Computed values

We ran PET-OMAD-S (machine-learned potential) on La2InSi2 (C2/m) and found that its arithmetic mean of the Voigt and Reuss shear moduli is 27.38 GPa, its VRH-averaged elastic modulus E is 71.46 GPa, its Poisson's ratio (Hill) is 0.305, its longitudinal sound speed in the polycrystalline material is 4.029 km/s, its transverse elastic wave velocity in the polycrystal is 2.134 km/s and its Debye temperature (elastic) is 243.5 K.
We ran LDA on In2AlPAs2 (Pm) (remark: doubtful: it includes the strain energy of another functional's geometry) and found that its enthalpy of formation is -0.3 eV/atom.
We ran PET-OMat-S (machine-learned potential) on RhCu4Ag4 (I4/mmm) and found that its enthalpy of formation is 0.1 eV/atom.
When AgIn2F7 (R-3m) (uniaxial strain ∥ [0001]: -1.5%) is calculated with PBEsol, the cell volume per atom is 13 Å³/atom.
When Ta4Ru (I4/m) is calculated with r2SCAN, the lattice parameter along the a axis is 7.292 angstrom, the lattice parameter c is 3.200 angstrom, the ρ is 16.10 g/cm³ and the ⟨dNN⟩ is 2.766 angstrom.
We ran PBEsol on Pb2LaNbO6 (C2/m) and found that its cell volume per atom is 15 Å³/atom.
When LaCoNb2O7Cl (P4/mmm) is calculated with PBEsol+DMFT, the long-time d-shell moment in the paramagnet (maximum over sites) is 2.871 μB and the maximum equal-time d-shell moment is 2.902 μB.
We ran LDA on TaNi4Al5 (P4/mmm) (+1.5% biaxial strain in the (001) plane) and found that its N(E) within ~0.2 eV of EF is 0.405 states/eV per atom.
We ran SevenNet-l3i5 (machine-learned potential) on Ga2GeO (I-42d) (remark: doubtful: it relaxed to a cell whose proportions differ from the given one's by over 8%) and found that its cell volume per atom is 18 Å³/atom.
Experimentally, unstrained Ni3Al (Pm-3m) has a = 3.57 Å (property table). Experimentally, unstrained Ni3Al (Pm-3m) has a density of 7.5 g/cm³. When gamma′-Ni3Al (Pm-3m) (-1.6% uniaxial strain along [111]) is calculated with PBEsol, the lattice parameter along the a axis is 3.509 angstrom, the ρ is 7.806 g/cm³, the ⟨dNN⟩ is 2.465 angstrom, the d_min(Ni–first shell) is 2.465 angstrom, the distance from nickel to the furthest atom in its first coordination sphere is 2.497 angstrom and the mean transverse normal strain is 0.362 %.
When ordered GaTe0.5Se0.5 (P-6m2) (ordering with P-6m2 symmetry, 0% of pairs unlike) is calculated with HSE06+D3, the cell volume per atom is 28 Å³/atom.
We ran WC on Sc4BiSe3 (Pmmm) and found that its N(E) within ~0.2 eV of EF is 0.591 states/eV per atom.
When Ti2W3Ni (C2) is calculated with MACE-MPA-0 (machine-learned potential) (remark: doubtful), the frequency of the lowest Γ-point optical mode (negative values denote imaginary frequencies) is 40.64 1/cm.
We ran rVV10 on C46H54Si2 (P-1) (remark: doubtful) and found that its orientationally averaged effective hole mass (harmonic average) is 2.348 m_e.
We ran HSE06 on BeAs2 (C2/c) (at 8 GPa) and found that its distance from beryllium to the furthest atom in its first coordination sphere is 2.190 angstrom and its ΔV/V is -8.180 %.
We ran WC on CsRbSn2O3 (R-3m) and found that its computed min. direct gap is 1.094 eV.
We ran HSE12s on Na3VSSe3 (R3m) and found that its computed energy gap is 2.8 eV.
We ran HSE06 on Mo4TaN4 (I4/m) and found that its N(E) within ~0.2 eV of EF is 0.206 states/eV per atom.
When ordered Hf1.5Ti0.5Pt3 (Amm2) (+1% biaxial strain in (001), no Poisson relaxation) is calculated with PBEsol, the computed energy gap is 0.0 eV.
We ran HSE06+D3 on Ga6TeSe2S3 (P3m1) (uniaxial strain ∥ [1-100]: +0.5%) and found that its mean transverse normal strain is -0.067 %.
We ran HSE06 on FeIrMnGa (F-43m) and found that its N(E) within ~0.2 eV of EF is 0.482 states/eV per atom, its spin polarisation in the vicinity of the Fermi level is -43.60 % and its maximum local spin moment is 4.136 μB.
We ran PBEsol on AlGaV2O8 (Cm) (with the lattice vectors of AlGaNb2O8) and found that its computed min. direct gap is 2.271 eV.
We ran HSE06 on BeCN2 (I-42d) and found that its cell volume per atom is 9 Å³/atom.
We ran HSE06 on Y4Au4SiGe3 (Cm) (+1.2% biaxial strain parallel to (010)) and found that its computed energy gap is 0.0 eV.